DFT results

CaSnTe2 (P4/mmm) by DFT-PBE -> density 5.22 g/cc, ΔE vs. competing phases 5 meV/atom, cohesive energy E_c 3.44 eV/atom
MnTcI6 (P-31m) by r2SCAN+U+rVV10 -> formation enthalpy -0.43 eV/atom
YH₂Cl (Cmcm, #63) by r2SCAN+rVV10 -> formation enthalpy -1.39 eV/atom
BaCo2O4 (Ama2) by r2SCAN+U -> cell volume per atom 15.4 Å³/atom
W2FeCoSi2 (Ama2) by DFT-r2SCAN -> cell volume per atom 12.3 Å³/atom
SrAl₂Ge₂ (P3̄m1, #164) by r2SCANh -> net spin moment 0.00 μB per atom
Ba₂La₂Cu₂ZnSiO₁₀ (Aea2, #41) by DFT-r2SCAN -> cell volume per atom 13.7 Å³/atom
K₂Pt (Fm3̄m, #225) by r2SCAN+rVV10 -> density 4.35 g/cc, cohesive energy E_c 2.61 eV/atom
BaHf(BO₃)₂ (R3̄c, #167) by DFT-HSE06 -> theoretical minimum vertical gap between the valence and conduction bands 6.60 eV
Sr2MnMoO6 (I4/mmm) by DFT-r2SCAN -> cell volume per atom 12.5 Å³/atom [experiment: Sr2MnMoO6 (P21/c): volume = 12.81 Å³/atom (diffraction)]
zinc-blende CaS by r2SCAN+rVV10 -> net spin moment 0.00 μB per atom
V₄IrPtB₄ (Pmmm, #47), NSP calculation by DFT-r2SCAN -> shear elastic modulus 108 GPa, modulus of elasticity 286 GPa
HfBr₄ (P2/c, #13) by HSEsol -> cell volume per atom 35.1 Å³/atom
Ti₂O₃ (C2/c, #15) by r2SCAN+U+rVV10 -> cell volume per atom 10.6 Å³/atom [experiment: Ti2O3 (R-3c): volume = 10.53 Å³/atom (diffraction)]
MgZrS₂ (P3m1, #156) by DFT-r2SCAN -> bulk modulus B 110 GPa
RbBaCu₂Te₄ (P4mm, #99) by DFT-r2SCAN -> density 5.85 g/cc, ΔE vs. competing phases 39 meV/atom, cohesive energy E_c 3.27 eV/atom, N(E_F) 0.27 per eV per atom